How well do first-principles methods describe LiCSO3F3 (P21/c)?

Volume
- calculated, r²SCAN+rVV10: 12.83 Å³/atom
- experiment: 13.76 Å³/atom (293 K, diffraction)